First-principles data

Crystal; Space group; Case; Theory; Result; expt.
InBN2; Cm; +3% uniaxial strain along [010], other dimensions held; DFT-LDA; "elastic strain energy 15.85 meV atom⁻¹; uniaxial stress σ (positive in tension) 14.75 GPa"; -
SnPt2; P6_3/mmc, #194; under 10 GPa; PET-OMat-S (machine-learned potential); cell volume per atom 16.6 Å³ per atom; -
Al4B4N7P; Pm; -; rVV10; ΔH_f -0.81 eV per atom; -
SnIn2ZnO6; P-6m2, #187; under 3 GPa; PET-OMAD-S (machine-learned potential); cell volume per atom 12.4 Å³ per atom; -
ZrBa2GeO6; Fm-3m, #225; -; DFT-LDA; theoretical direct band gap 3.855 eV; -
FeAlSr2O6; P4/mmm, #123; -; r2SCAN meta-GGA; magnetic moment per atom 0.34 μB per atom; -
TaZrSi2; Pmc2_1, #26; -; DFT (PBEsol); ΔH_f -0.73 eV per atom; -
iridium monosilicide; P2_13, #198; -; DFT (PBE); cell volume per atom 13.6 Å³ per atom; IrSi (Pnma): volume = 13.99 Å³/atom (diffraction)
InSc3O6; R3, #146; -1.2% [0001] uniaxial strain; DFT (PBE); theoretical bandgap 3.80 eV; -
TaMoW2N4; P3m1, #156; -3.6% [1-100] uniaxial strain; SevenNet-l3i5 (machine-learned potential); "elastic strain energy 13.14 meV atom⁻¹; uniaxial stress σ (positive in tension) -11.41 GPa"; -
BiBa2ScO6; Fm-3m, #225; P4/mmm ordering, 100% unlike pairs; r2SCAN meta-GGA; ΔH_f -2.71 eV per atom; -
Ti4MoZr3Si8; Pmm2, #25; -; r2SCAN meta-GGA; DOS within ~0.4 eV of E_F 0.525 states/eV per atom; -